When LuVO4 (I41/amd) is measured, the band gap is 3.79 eV (normal-incidence reflectance maximum) and the density is 6.266 g/cm³ (zircon-type, single crystal, 296 K, X-ray density, single-crystal X-ray diffraction).
Q: What does HSEsol give for zircon-type lutetium vanadate?
A: The calculated smallest valence-to-conduction band separation at the same k-point is 4.58 eV and the mass density is 6.43 g/cm^3.

Q: What does r2SCAN+rVV10 give for the (10-12) surface of Ge3Te2S (P-3m1)?
A: The specific surface energy is 0.3 J m-2.

Q: What does r2SCAN+rVV10 give for the (102) surface of MgHg2CdTe4 (I-42m)?
A: The specific surface energy is 0.3 J m-2.

Q: What does r2SCAN+U give for Fe2Ti2O7 (C2/m)?
A: The mass density is 3.92 g/cm^3 and the signed distance to the hull of all other phases (positive above) is 91 meV/atom.

Task: estimate the r2SCAN+DMFT at 600 K result for BaNi4O8 (R-3m).
Answer: relative contribution of one type of magnetic ion to the states at the poorer band edge (DMFT) 0.00 %

Task: estimate the r2SCAN result for the (210) surface of silver(I) hexafluorophosphate (Fm-3m).
Answer: specific surface energy 0.1 J m-2

Task: estimate the r2SCAN result for KLiTiF6 (Pnma).
Answer: magnetization M 0.0 μB per atom

Task: estimate the LDA result for magnesium germanium diphosphide (I-42d).
Answer: mean atomic volume 21 Å³ per atom

In the lab, LiNbO3 (R3c) shows a volume of 10.55 Å³/atom (diffraction).
Q: What does HSE06 give for ferroelectric LiNbO3 (R3c)?
A: The mean atomic volume is 11 Å³ per atom.

Q: What does HSE06 give for Li2SnTe3 (Cc)?
A: The calculated band-gap energy is 1.6 eV.

Task: estimate the r2SCAN result for Be2PN3 (Cmc21).
Answer: mass density 3.23 g/cm^3, signed distance to the hull of all other phases (positive above) -164 meV/atom and E_coh 5.39 eV per atom

Task: estimate the r2SCAN result for KBaBiO4 (P4/nmm).
Answer: shear modulus 38 GPa and Young's modulus of elasticity 96 GPa

Task: estimate the r2SCAN result for Fe7Al (Im-3m).
Answer: magnetization M 2.2 μB per atom

Q: What does r2SCAN give for diyttrium triselenide (Fddd)?
A: The magnetization M is 0.0 μB per atom.

Q: What does HSE06 give for Ca3Si2P4 (P21/c)?
A: The calculated smallest valence-to-conduction band separation at the same k-point is 1.53 eV.

Q: What does HSE06 give for Ni2GeO4 (Fd-3m)?
A: The calculated smallest valence-to-conduction band separation at the same k-point is 3.94 eV, the mass density is 6.06 g/cm^3 and the signed distance to the hull of all other phases (positive above) is -50 meV/atom.